## ordered Sc0.5Al0.5N (space group P-4m2, tetragonal)
GW (G₀W₀@PBE) results
calculated minimum vertical band gap: 4.203 eV

## rhombohedral potassium metaniobate, +0.5% [0001] uniaxial strain
HSE06@PBE results
calculated minimum vertical band gap: 4.843 eV

## Br1 Cs1 O3 (space group R3m, rhombohedral)
PBEsol results
calculated minimum vertical band gap: 3.919 eV

## cubic boron nitride, -3% [110] uniaxial strain
HSE06@PBE results
calculated minimum vertical band gap: 10.08 eV
experimental value: BN (hexagonal (layered), P63/mmc): smallest direct gap = 6.42 eV (film, 300 K, photocurrent excitation spectroscopy)

## cadmium(II) telluride (CdTe), 8 GPa
HSE06 results
calculated minimum vertical band gap: 2.036 eV
experimental value: CdTe (sphalerite, F-43m) at ambient pressure: band gap = 1.5 eV (at Γ)

## rubidium sodium indium fluoride (Rb2NaInF6) (space group Fm-3m, cubic)
LDA results
calculated minimum vertical band gap: 5.689 eV

## rocksaline MgMoN2, biaxially strained by +2% in the (0001) plane
LDA results
calculated minimum vertical band gap: 1.489 eV

## lithium borocarbide (LiBC) (space group P6_3/mmc, hexagonal), 12 GPa
HSE06@PBE results
calculated minimum vertical band gap: 2.020 eV

## CaMg2As2 (space group P-3m1)
GW (G₀W₀@PBE) results
calculated minimum vertical band gap: 2.465 eV

## GaAl2PAs2 (space group I-4m2)
PBEsol results
calculated minimum vertical band gap: 1.328 eV

## ScGaN2 (space group R-3m)
HSE03 results
calculated minimum vertical band gap: 4.005 eV

## inverse perovskite barium lithium fluoride, 8 GPa
GW (G₀W₀@PBE) results
calculated minimum vertical band gap: 9.963 eV
experimental value: LiBaF3 (Pm-3m) at ambient pressure: band gap = 9.8 eV

## Hg1 Se1 Te1 Zn1 (space group R3m, rhombohedral)
HSE06 results
calculated minimum vertical band gap: 0.285 eV

## vacancy-ordered double perovskite cesium chlorostannate, +1% biaxial strain parallel to (001), zero out-of-plane strain
HSE06@PBE results
calculated minimum vertical band gap: 4.049 eV
experimental value: unstrained Cs2SnCl6 (vacancy-ordered double perovskite, Fm-3m): band gap = 3.9 eV

## scandium indium gallium nitride (ScInGaN3) (space group P3m1, trigonal)
GW (G₀W₀@PBE) results
calculated minimum vertical band gap: 2.574 eV

## Al1 B1 N2 (space group P-4m2, tetragonal), biaxially strained by +1.5% in the (001) plane
PBEsol results
calculated minimum vertical band gap: 2.829 eV